## Zr4HfRu (P4/mmm)
PET-MAD-S 1.6 (machine-learned potential) results
remark: without LO-TO splitting
highest zone-center phonon frequency: 212 cm-1

## HfZrSe2Te2 (P-3m1)
rVV10 results
remark: without LO-TO splitting
highest zone-center phonon frequency: 215 cm-1

## Ba3Sr4O7 (Immm), -1.2% uniaxial deformation along [001]
DFT-PBEsol results
remark: without LO-TO splitting
highest zone-center phonon frequency: 435 cm-1

## HfGeO4 (hafnium germanate) (I41/amd)
DFT-r2SCAN results
remark: without LO-TO splitting
highest zone-center phonon frequency: 921 cm-1

## MoRh3Al2 (P4/mmm)
DFT-HSE06 results
remark: without LO-TO splitting
highest zone-center phonon frequency: 396 cm-1

## CdZnGaAl2 (I4mm)
PET-OMAD-S (machine-learned potential) results
remark: without LO-TO splitting
highest zone-center phonon frequency: 295 cm-1

## AlVO4 (aluminum vanadate) (F-43m)
CHGNet 0.3.0 (machine-learned potential) results
remark: without LO-TO splitting
highest zone-center phonon frequency: 959 cm-1

## NbRuMo (P3m1)
SevenNet-l3i5 (machine-learned potential) results
remark: without LO-TO splitting
highest zone-center phonon frequency: 160 cm-1

## Ru2Al3 (I4/mmm), -2% uniaxial strain along [100]
PET-OMat-S (machine-learned potential) results
remark: without LO-TO splitting
highest zone-center phonon frequency: 383 cm-1

## Se2Te (C2)
HSE06+D3 results
remark: without LO-TO splitting
highest zone-center phonon frequency: 239 cm-1

## Ca2Au2PAs (P3m1), at 4 GPa
DFT-r2SCAN results
remark: without LO-TO splitting
highest zone-center phonon frequency: 250 cm-1

## V4CrFe (P4/mmm), under biaxial strain of +2% in the (001) plane, other dimensions fixed
DFT-PBEsol results
remark: without LO-TO splitting
highest zone-center phonon frequency: 323 cm-1

## Ra2LaMoO6 (Fm-3m), -1.5% (001) biaxial strain
DFT-PBEsol results
remark: without LO-TO splitting
highest zone-center phonon frequency: 780 cm-1

## CaLaPdZn2 (Imm2)
DFT-r2SCAN results
remark: without LO-TO splitting
highest zone-center phonon frequency: 228 cm-1

## In6As5N (P31m), -1% (10-10) biaxial strain
DFT-r2SCAN results
remark: without LO-TO splitting
highest zone-center phonon frequency: 493 cm-1

## wolframite-type nickel tungstate, under biaxial strain of +2% in the (001) plane, other dimensions fixed
DFT-r2SCAN results
remark: not the ground state; without LO-TO splitting
highest zone-center phonon frequency: 854 cm-1
measured: unstrained NiWO4 (P2/c): highest zone-centre phonon = 887 cm⁻¹ (powder, Raman scattering)